With r2SCAN, we obtain for alpha-AlF3 [R-3c] (lattice fixed to that of GaF3) (remark: doubtful: two programs disagree under PBEsol) a direction-averaged hole mass mh (harmonic mean) of 3.339 m0.
With PET-OMat-S (machine-learned potential), we obtain for Ti2ZrNbSi4 [Pm] an average volume per atom of 15.8 Å³/atom.
Calculations on a free-standing 2D crystal of GeSSe (biaxial strain ε∥ = -1.5%) with MACE-MPA-0 (machine-learned potential) yield an E_strained − E_unstrained of 5.216 meV per atom and an avg. in-plane σ2D (tension > 0) of -1.648 N/m.
Calculations on Mn2BiBr [P3m1] with PBE yield a net magnetization of 0.00 μ_B/atom.
Calculations on Pb2ZrTiO6 [I4/m] (+2% (110) biaxial strain) with PBEsol yield a c-axis lattice parameter of 8.282 Å, a density of 8.100 g/cm³, a mean nearest-neighbour distance of 2.114 Å, a minimum first-shell coordination distance d_min of O of 1.931 Å, a longest center-to-vertex distance in the O coordination polyhedron of 2.126 Å and a strain component in the direction normal to (110) of -1.398 %.
With LDA, we obtain for GeSb2Se4 [R3m] a theoretical electronic band gap of 0.20 eV.
With MACE-MPA-0 (machine-learned potential), we obtain for Co6PtNi [P-6m2] an average volume per atom of 11.6 Å³/atom.
With LDA, we obtain for SnSi2CGe2 [Imm2] (+1.6% uniaxial strain along [010]) an average volume per atom of 18.8 Å³/atom.
With r2SCAN+rVV10, we obtain for Ge3SnZr2O9 [Cmmm] (pressure: 12 GPa) an average volume per atom of 12.6 Å³/atom.
With PBE, we obtain for CsCl-type TiCo a cell parameter a of 2.981 Å, a density of 6.696 g/cm³ and a mean nearest-neighbour distance of 2.582 Å. Measurements on it find a = 2.991 Å.
Calculations on NbW2 [I4/mmm] (+1.6% biaxial strain in the (001) plane, other dimensions held) with r2SCAN yield an electronic density of states near the Fermi level (within about 0.2 eV) of 0.416 states/eV per atom.
Calculations on a free-standing 2D crystal of SnBiSbTe4 (uniaxial strain εyy = +2%, y in-plane and ⊥ shortest lattice vector) with LDA yield a direction-averaged hole mass mh (harmonic mean) of 0.383 m0.